Simulation summary

- Ga5P4As in I-4, tetragonal: PET-OMat-S (machine-learned potential) atomic volume 21.4 Å^3/atom
- NbSi5C6 in P3m1, trigonal: PET-MAD-S 1.6 (machine-learned potential) atomic volume 11.0 Å^3/atom
- Cs2NaInI4 in P2/m: r2SCAN+rVV10 (remark: doubtful) harmonic mean of the directional hole effective masses 0.954 m_e
- Ru: PBEsol atomic volume 13.3 Å^3/atom [experiment: volume 13.57 Å³/atom (diffraction)]
- Ti6In2O in P4/mmm: rev-vdW-DF2 electronic DOS in a window of about ±0.2 eV centered on the Fermi energy 1.220 states/eV per atom
- AlSiTe3 in C2/m, monoclinic, biaxially strained by +1% in the (001) plane: r2SCAN+rVV10 atomic volume 29.7 Å^3/atom
- Sr5Mg in P4/mmm, tetragonal: PBEsol (remark: doubtful) room-temperature resistivity 53.1 μΩ cm
- Cs2Mg2Au2SeS3 in Cm, monoclinic: PBEsol static dielectric constant ε0 10.6
- Ba2LaAu in P4/mmm, tetragonal: PET-MAD-S 1.6 (machine-learned potential) atomic volume 39.8 Å^3/atom
- TiFeNiSi2 in I-4m2: MACE-MPA-0 (machine-learned potential) bulk elastic modulus 180 GPa
- Sr2TlTaO6 in Fm-3m, cubic: LDA mean electronic dielectric constant ε∞ 4.950, directionally averaged long-wavelength refractive index 2.225, optical anisotropy Δn (ne − no) 0.000
- Y2CN2O2 in P-3m1, +6.75% shear strain between [11-20] and [1-100]: r2SCAN lowest Γ-point phonon frequency excluding acoustic modes (imaginary reported as negative) 119.0 cm^-1, mean electronic dielectric constant ε∞ 3.807, directionally averaged long-wavelength refractive index 1.951
- HgInPSe in R3m: PET-MAD-S 1.6 (machine-learned potential) (remark: without LO-TO splitting) highest phonon wavenumber at q = 0 (without LO–TO splitting) 306 cm^-1
- LuZrGe in P4/nmm, tetragonal, constrained to the ScZrGe lattice: PBEsol room-temperature resistivity 39.4 μΩ cm
- PtRhAl2 in I4/mmm, tetragonal: PET-OMat-S (machine-learned potential) lowest Γ-point phonon frequency excluding acoustic modes (imaginary reported as negative) 59.92 cm^-1
- brownmillerite Sr2In2O5 in Ima2, +2% uniaxial strain along [001]: HISS calculated direct band gap 3.053 eV
- La3SnO in Pm-3m: PBEsol (remark: without LO-TO splitting) highest phonon wavenumber at q = 0 (without LO–TO splitting) 369 cm^-1
- Zr2Co in I4/mcm: r2SCAN lowest Γ-point phonon frequency excluding acoustic modes (imaginary reported as negative) 86.11 cm^-1
- MgAl2Te4 in P4/nbm, tetragonal: r2SCAN harmonic mean of the directional hole effective masses 0.445 m_e
- Ga2Al2PSb3 in Pmm2, orthorhombic: AM05 (remark: doubtful: it includes the strain energy of another functional's geometry) enthalpy of formation -0.16 eV/atom
- SrCuZn2In in Imm2, orthorhombic: r2SCAN e-ph coupling constant 0.502, electronic mean free path ℓ at room temperature 7.340 nm
- AgGa3As2Te2 in P-4m2, tetragonal: BLYP (remark: without LO-TO splitting) highest phonon wavenumber at q = 0 (without LO–TO splitting) 227 cm^-1
- LaPd in Cmcm, orthorhombic: PBEsol enthalpy of formation -0.77 eV/atom [experiment: formation enthalpy -150 kJ/mol (298 K, high temperature calorimetry)]
- MgCdZn2O4 in I-4m2, tetragonal, biaxially strained by +1% in the (001) plane: PBEsol+D3(BJ) calculated direct band gap 1.961 eV